{"compound": "calcium chloride", "space_group": "#225", "method": "LDA", "mean atomic volume [Å³ per atom]": 23, "experiment": "CaCl2 (Pnnm): volume = 28.09 Å³/atom (diffraction)"}
{"compound": "beta-cristobalite SiO2", "space_group": "I-42d", "system": "at 8 GPa", "method": "PBEsol", "mean atomic volume [Å³ per atom]": 12, "experiment": "SiO2 (P3221) at ambient pressure: volume = 12.56 Å³/atom (diffraction)"}
{"compound": "Ag1 Cl4 Rb3", "space_group": "#221", "method": "PBEsol", "mean atomic volume [Å³ per atom]": 31}
{"compound": "Ca1 Hg1 Te3 Zn1", "space_group": "#156", "method": "PBEsol", "mean atomic volume [Å³ per atom]": 35}